We ran DFT-PBEsol on rhombohedral NiMoO3 (R-3) and found that its magnetic moment is 0.2 μB/atom.
Experiment gives MnCr2S4 (Fd-3m) a saturation moment per atom of 0.1857 μB (powder, 4.2 K, magnetisation). We ran DFT (LDA) on MnCr2S4 (P-1) and found that its magnetic moment is 0.0 μB/atom.
When hexagonal CsNdS2 (P63/mmc) (2 GPa) is calculated with PBEsol+SOC, the magnetic moment is 0.7 μB/atom.
We ran HISS on orthorhombic copper germanate (Pmma) (remark: not the ground state) and found that its magnetic moment is 0.2 μB/atom.
We ran DFT-r2SCAN on tetragonal HfV3Ru4 (P4/mmm) and found that its magnetic moment is 0.3 μB/atom.
We ran DFT (LDA) on VS2 (R3m) (-1.2% uniaxial strain along [1-100]) and found that its magnetic moment is 0.0 μB/atom.
When monoclinic FeIr3 (P2/m) is calculated with DFT-HSE06, the magnetic moment is 0.0 μB/atom.
When antiperovskite Gd3AlC ((001) biaxial strain, ε = -2.4%) is calculated with DFT-PBEsol, the magnetic moment is 4.2 μB/atom.
We ran DFT-r2SCAN on tetragonal Y3Co2Ni (P4/mmm) and found that its magnetic moment is 0.2 μB/atom.
We ran r2SCAN+D3(BJ) on trigonal Hf2VS2Se4 (P3m1) and found that its magnetic moment is 0.1 μB/atom.
When orthorhombic YMoO3 (Pnma) (+1.2% axial strain in the [001] direction) is calculated with DFT-HSE06 (remark: not the ground state), the magnetic moment is 0.6 μB/atom.
We ran MS-PBEl on cubic VRh2Ga (Fm-3m) and found that its magnetic moment is 0.5 μB/atom.
When InCrO2 (R-3m) (+1.5% biaxial strain in the (11-20) plane, other dimensions held) is calculated with DFT-HSE06, the magnetic moment is 0.8 μB/atom.
We ran DFT-PBEsol on rhombohedral MgCrCl6 (R-3) and found that its magnetic moment is 0.2 μB/atom.
When tetragonal Mg2Mn2SeTe3 (P-4m2) is calculated with r2SCAN+rVV10 (remark: not the ground state), the magnetic moment is 1.2 μB/atom.
We ran DFT-r2SCAN on tetragonal TiMnAlGa (I4/mmm) and found that its magnetic moment is 0.8 μB/atom.